| crystal | symmetry | case | expt. | method | remark | result |
|---|---|---|---|---|---|---|
| y-yttrium disilicate | - | - | volume = 12.79 Å³/atom (diffraction) | r2SCAN | - | atomic volume 12.9 Å^3/atom |
| C18H8B2N4O4 | P-1 | - | - | LDA | doubtful | hole effective mass (harmonic mean over directions) 1.088 mₑ |
| Pb₂SnTiO₆ | Fm-3m | - | - | LDA | - | theoretical smallest valence-to-conduction band gap at the same k-point 2.610 eV |
| MoPt3Si2 | P4/mmm | - | - | optB88-vdW | - | formation energy -0.14 eV atom⁻¹ |
| Be₂Cd₃SSe₄ | I-4m2 | (001) in-plane biaxial strain of +3% | - | B3PW91 | - | theoretical energy gap 2.36 eV |
| Fe₅Ge₂ | Ibam | (001) in-plane biaxial strain of +1% | - | PBEsol | - | atomic volume 12.0 Å^3/atom |
| VPbO₂ | R-3m | - | - | LDA | - | formation energy -1.91 eV atom⁻¹ |
| C₇H₆Cl₄N₂O₂ | Cc | at 2 GPa | - | HSE06+D3 | - | theoretical smallest valence-to-conduction band gap at the same k-point 3.829 eV |